At the DFT-PBE level, NbVNaKO<sub>6</sub> [Pmmm, No. 47] shows a D<sub>calc</sub> of 4.222 g cm⁻³, an average nearest-neighbour interatomic distance of 2.084 angstrom, a cell length a of 3.921 angstrom, a unit-cell parameter b of 5.501 angstrom, a unit-cell parameter c of 5.506 angstrom and an average V-site bond length (6 nearest neighbors) of 1.915 angstrom.

At the DFT-r2SCAN level, Ge6S5Se [P2/m] shows a D<sub>calc</sub> of 4.671 g cm⁻³, an average nearest-neighbour interatomic distance of 2.701 angstrom, a cell length a of 6.649 angstrom, a unit-cell parameter b of 3.841 angstrom, a unit-cell parameter c of 9.399 angstrom and an angle between the a and c axes of the conventional cell of 90.07 deg.

At the rev-vdW-DF2 level, PbSi2S [Cm] (at 3 GPa) shows a D<sub>calc</sub> of 5.830 g cm⁻³, an average nearest-neighbour interatomic distance of 2.406 angstrom, a shortest bond length from Si to its first coordination sphere of 2.170 angstrom, a maximum first-shell bond length around silicon of 3.230 angstrom and a relative volume variation of -14.92 %.

According to DFT-PBE, Li3CaMnP3 [R-3] has a D<sub>calc</sub> of 2.381 g cm⁻³, an average nearest-neighbour interatomic distance of 2.397 angstrom, a cell length a of 6.841 angstrom, a unit-cell parameter c of 21.55 angstrom and a mean distance between the P site and its first-shell neighbors of 2.196 angstrom.

At the DFT-PBEsol level, HfGeO<sub>4</sub> [I-4m2, No. 119] (at 6 GPa) shows a D<sub>calc</sub> of 7.253 g cm⁻³ and an average nearest-neighbour interatomic distance of 1.915 angstrom.

At the rev-vdW-DF2 level, Ge<sub>2</sub>BiGaTe<sub>5</sub> [P3m1, No. 156] shows a D<sub>calc</sub> of 6.762 g cm⁻³, an average nearest-neighbour interatomic distance of 2.946 angstrom, a cell length a of 4.229 angstrom, a unit-cell parameter c of 16.84 angstrom and an average Bi-site bond length (6 nearest neighbors) of 3.163 angstrom.

At the DFT-r2SCAN level, NbO<sub>2</sub> [I4<sub>1</sub>/amd, No. 141] shows a D<sub>calc</sub> of 5.851 g cm⁻³, an average nearest-neighbour interatomic distance of 2.008 angstrom, a cell length a of 4.014 angstrom, a unit-cell parameter c of 8.800 angstrom and a shortest Nb nearest-neighbor distance of 2.008 angstrom. When NbO2 (I41/a) is measured, the density is 5.9 g/cm³ (X-ray).

At the DFT-PBE level, B2 MnZn [Pm-3m] (-1.6% biaxial strain in the (001) plane) shows a D<sub>calc</sub> of 7.230 g cm⁻³, an average nearest-neighbour interatomic distance of 2.620 angstrom, a shortest bond length from Zn to its first coordination sphere of 2.620 angstrom, a maximum first-shell bond length around zinc of 2.620 angstrom and an out-of-plane strain normal to (001) of 3.371 %.

At the DFT-PBE level, Pb<sub>2</sub>TiBeCd [P4/nmm, No. 129] shows a D<sub>calc</sub> of 7.939 g cm⁻³, an average nearest-neighbour interatomic distance of 2.708 angstrom, a cell length a of 4.517 angstrom, a unit-cell parameter c of 11.97 angstrom and an average Cd-site bond length (16 nearest neighbors) of 3.660 angstrom.

At the DFT-PBE level, Pd<sub>2</sub>LaP<sub>2</sub> [I4/mmm, No. 139] shows a D<sub>calc</sub> of 7.719 g cm⁻³, an average nearest-neighbour interatomic distance of 2.552 angstrom, a cell length a of 4.219 angstrom, a unit-cell parameter c of 9.998 angstrom and an average La-site bond length (16 nearest neighbors) of 3.232 angstrom. Measurements on Pd2LaP2 (I4/mmm) find a = 4.188, c = 9.857 Å.

At the DFT-PBEsol level, InScN2 [P3m1] shows a D<sub>calc</sub> of 5.274 g cm⁻³, an average nearest-neighbour interatomic distance of 2.111 angstrom, a cell length a of 3.535 angstrom, a unit-cell parameter c of 5.463 angstrom and an average Sc-site bond length (4 nearest neighbors) of 2.103 angstrom.

According to DFT-r2SCAN, LaGeNO<sub>2</sub> [Pmma, No. 51] has a D<sub>calc</sub> of 7.448 g cm⁻³, an average nearest-neighbour interatomic distance of 2.054 angstrom, a cell length a of 5.485 angstrom, a unit-cell parameter b of 3.816 angstrom, a unit-cell parameter c of 5.487 angstrom and an average Ge-site bond length (6 nearest neighbors) of 1.935 angstrom.

According to DFT-PBE, rock-salt BiSc has a D<sub>calc</sub> of 7.686 g cm⁻³, an average nearest-neighbour interatomic distance of 3.016 angstrom, a cell length a of 6.032 angstrom and an average Bi-site bond length (6 nearest neighbors) of 3.016 angstrom. In experiments on it, a = 5.95 Å (NaCl type).

At the DFT-r2SCAN level, TaLaO<sub>4</sub> [P-4m2, No. 115] shows a D<sub>calc</sub> of 8.471 g cm⁻³, an average nearest-neighbour interatomic distance of 2.159 angstrom, a cell length a of 3.616 angstrom, a unit-cell parameter c of 5.756 angstrom and an average La-site bond length (4 nearest neighbors) of 2.290 angstrom.

According to DFT-PBE, Co<sub>3</sub>FeO<sub>8</sub> [R-3, No. 148] has a D<sub>calc</sub> of 6.114 g cm⁻³, an average nearest-neighbour interatomic distance of 1.886 angstrom, a cell length a of 6.522 angstrom, a unit-cell parameter c of 7.978 angstrom and an average O-site bond length (4 nearest neighbors) of 1.994 angstrom.

At the DFT-PBE level, Bi2RuAlO6 [I4/m] shows a D<sub>calc</sub> of 9.058 g cm⁻³, an average nearest-neighbour interatomic distance of 2.039 angstrom, a cell length a of 5.452 angstrom, a unit-cell parameter c of 7.918 angstrom and an average Bi-site bond length (8 nearest neighbors) of 2.593 angstrom.

According to DFT-r2SCAN, ZrSiGe [F222, No. 22] has a D<sub>calc</sub> of 6.138 g cm⁻³, an average nearest-neighbour interatomic distance of 2.694 angstrom, a cell length a of 5.184 angstrom, a unit-cell parameter b of 8.830 angstrom, a unit-cell parameter c of 9.076 angstrom and an average Zr-site bond length (10 nearest neighbors) of 2.878 angstrom.

At the r²SCAN+rVV10 level, PbGe<sub>5</sub>C<sub>2</sub> [P3m1, No. 156] shows a D<sub>calc</sub> of 6.111 g cm⁻³, an average nearest-neighbour interatomic distance of 2.205 angstrom, a cell length a of 3.840 angstrom, a unit-cell parameter c of 12.65 angstrom and an average Pb-site bond length (4 nearest neighbors) of 2.688 angstrom.

At the DFT-PBEsol level, vacancy-ordered double perovskite HfCs<sub>2</sub>Cl<sub>6</sub> (-1.5% biaxial strain in the (110) plane) shows a D<sub>calc</sub> of 4.028 g cm⁻³, an average nearest-neighbour interatomic distance of 2.696 angstrom, a shortest bond length from Hf to its first coordination sphere of 2.436 angstrom, a maximum first-shell bond length around hafnium of 2.439 angstrom and an out-of-plane strain normal to (110) of 1.202 %. In the lab, unstrained HfCs2Cl6 (Fm-3m) shows a density of 3.9 g/cm³ (single crystal).

According to DFT-PBEsol, AlBiO<sub>3</sub> [P4mm, No. 99] has a D<sub>calc</sub> of 8.077 g cm⁻³, an average nearest-neighbour interatomic distance of 1.933 angstrom, a cell length a of 3.631 angstrom, a unit-cell parameter c of 4.429 angstrom and a shortest Bi nearest-neighbor distance of 2.333 angstrom. Measurements on AlBiO3 (perovskite, R3c) find a density of 8.201 g/cm³ (from unit-cell volume).

At the DFT-PBE level, ReMo [Pm-3m, No. 221] shows a D<sub>calc</sub> of 15.24 g cm⁻³, an average nearest-neighbour interatomic distance of 2.713 angstrom, a cell length a of 3.133 angstrom and a shortest Mo nearest-neighbor distance of 2.713 angstrom.

At the DFT-PBE level, W [Im-3m] shows a D<sub>calc</sub> of 18.96 g cm⁻³, an average nearest-neighbour interatomic distance of 2.755 angstrom, a cell length a of 3.182 angstrom and an average W-site bond length (8 nearest neighbors) of 2.755 angstrom. In experiments on it, the density is 19.3 g/cm³ (bcc, wire) and a = 3.15 Å (bcc, 298 K).

According to DFT-PBEsol, IrCoSi<sub>2</sub> [P4/mmm, No. 123] has a D<sub>calc</sub> of 10.85 g cm⁻³, an average nearest-neighbour interatomic distance of 2.438 angstrom, a cell length a of 2.858 angstrom, a unit-cell parameter c of 5.760 angstrom and an average Ir-site bond length (14 nearest neighbors) of 2.701 angstrom.

At the DFT-PBEsol level, WK<sub>2</sub>Cl<sub>6</sub> [Fm-3m, No. 225] shows a D<sub>calc</sub> of 3.498 g cm⁻³, an average nearest-neighbour interatomic distance of 2.591 angstrom, a cell length a of 9.660 angstrom and an average W-site bond length (6 nearest neighbors) of 2.356 angstrom. Experimentally, it has a = 9.88 Å (K2PtCl6 type).